First-principles data

Formula  Space group  Theory  Volume [Å³/atom]  measured
AgCl$_6$Cs$_2$In double perovskite  -  DFT-HSE06  29.8  volume 28.68 Å³/atom (213 K, diffraction)
LiNO3 (lithium nitrate)  R-3c, no. 167  r2SCANh  9.4  -
GdRu2  P63/mmc  r2SCAN+D4  17.8  -
Ba2Cu3O4Cl2  I4/mmm  r2SCAN+D3  19.0  volume 19.10 Å³/atom (diffraction)
orthorhombic AgCs$_2$F$_4$  Cmce  r2SCAN+D4  21.0  AgCs2F4 (I4/mmm): volume 21.27 Å³/atom (diffraction)
tetragonal EuGe$_3$Ir  I4mm  r2SCANh  19.7  -
orthorhombic O$_{21}$Pb$_4$Se$_6$V$_2$  Fdd2  PBE0  16.1  volume 15.07 Å³/atom (296 K, diffraction)
orthorhombic PdSe$_2$  -  vdW-DF-cx  19.7  volume 21.20 Å³/atom (diffraction)